Calculated properties

The (10-10) surface of hexagonal-diamond Ge [P63/mmc] (10.4 Å film, hydrogen-capped) was studied in PBEsol, where its distance between the film's outermost nuclei other than H equals 7.988 Å and its shortest distance between two atoms other than H equals 2.444 Å.
The (11-20) surface of Zn2SeTe [P3m1] (8.3-Å-thick slab) was studied in HSE06, where its ionization energy equals 6.03 eV.
The (11-20) surface of GaAl4PSb4 [R3m] (4.3-Å-thick slab) was studied in PBE, where its calculated smallest direct gap equals 1.638 eV.
Si4GeC3 [Pm] was studied in PBE, where its density equals 3.452 g/cm³, its mean distance to the nearest neighbour equals 1.855 Å, its lattice constant a equals 5.832 Å, its lattice constant b equals 3.234 Å, its lattice constant c equals 5.970 Å and its β of the conventional cell equals 109.2 °.
CaF2-type platinum dialuminide was studied in rev-vdW-DF2, where its volume equals 17.3 Å³ per atom. Experiment gives it a volume of 17.20 Å³/atom (diffraction).
A F substitutional on O (site 2 of 2) in silica (SiO2) [P6322] (1/24 substitution) was studied in SevenNet-l3i5 (machine-learned potential), where its substitution energy equals 1.90 eV.
A (001)-cut slab of TaW2 (roughly 14 Å in thickness, a {110} face of the cubic parent, outermost tungsten substituted with molybdenum) was studied in rev-vdW-DF2, where its work function equals 4.70 eV.
Within PBE, a freestanding sheet of Hf3Se5Te is found to have a lattice constant a of 6.588 Å, a mean distance to the nearest neighbour of 2.705 Å, a height between the outermost atoms of 3.410 Å and a mean distance from Se to its 3 nearest neighbours of 2.684 Å.
The neutral Ga vacancy in GaAlS3 [R3c] (40-atom simulation cell) was studied in LDA (remark: doubtful: the moment doesn't fit the electron count, so bands are partly filled on this k-mesh), where its net spin moment of the cell equals 0.511 μB and its largest spin moment on one atom equals 0.041 μB.
Within PBE+D3, AuCd [P-6m2] (remark: doubtful: it includes the strain energy of another functional's geometry) is found to have a formation energy of -0.22 eV per atom. In the lab, AuCd (phase not stated) shows a formation enthalpy of -9.28 kcal/mol (298.15 K).
Ga3AlAs2Bi2 [Cm] was studied in PBE (remark: without LO-TO splitting), where its highest zone-center phonon equals 321 cm⁻¹.
Within PBEsol+D3, the (010) surface of potassium nitrate phase IV (5.3-Å-thick slab) is found to have an electron affinity of 2.50 eV.
Within PBEsol, the (100) surface of TiMoN [I-4m2] (8.4-Å-thick slab) is found to have a mean distance to the nearest neighbour of 2.032 Å, a distance between the film's outermost nuclei of 6.808 Å and a shortest distance between two atoms of 1.984 Å.
RuPdGeSi [P21] was studied in r²SCAN, where its lattice constant a equals 4.793 Å, its lattice constant b equals 4.765 Å, its lattice constant c equals 4.894 Å, its density equals 9.160 g/cm³, its mean distance to the nearest neighbour equals 2.464 Å and its β of the conventional cell equals 91.19 °.
Within LDA, a freestanding sheet of Zn2PBr [P3m1] (number of layers: 1) (remark: doubtful: it includes the strain energy of another functional's geometry) is found to have a formation energy of -0.38 eV per atom.
Within PBEsol, the (11-20) surface of Ga2NAs [P3m1] (9.0-Å-thick slab) is found to have an electron affinity of 4.46 eV.
Within r²SCAN, the (100) surface of Ca4Bi2O [I4/mmm] (9.4-Å-thick slab) is found to have an ionization energy of 3.08 eV.
The neutral Te vacancy (7-fold site) in Cs2Te3 [Cc] (30-atom simulation cell, Cs-rich chemical potentials) was studied in rev-vdW-DF2 (remark: doubtful: it includes the strain energy of another functional's geometry), where its formation energy equals -0.55 eV.
Within PBEsol, Sc2CO [P-6m2] is found to have a volume of 13.7 Å³ per atom.
Within PBEsol, MgScB4 [Pmmm] is found to have a lattice constant a of 3.109 Å, a lattice constant b of 3.498 Å and a lattice constant c of 5.319 Å.
Within PBE, the (100) surface of GeSiO4 [Pmn21] (4.2-Å-thick slab) is found to have an ionization energy of 7.15 eV.
Ga4N3As [Pmm2] was studied in PBE, where its density equals 5.809 g/cm³, its mean distance to the nearest neighbour equals 2.051 Å, its lattice constant a equals 3.378 Å, its lattice constant b equals 6.954 Å, its lattice constant c equals 4.818 Å and its mean distance from N to its 4 nearest neighbours equals 2.019 Å.
The (100) surface of In4GaBi5 [I-4m2] (4.8-Å-thick slab) was studied in r²SCAN (remark: doubtful: it includes the strain energy of another functional's geometry), where its surface energy equals 0.28 J/m².
A freestanding sheet of Ta2SeS3 was studied in PBEsol, where its work function equals 5.80 eV.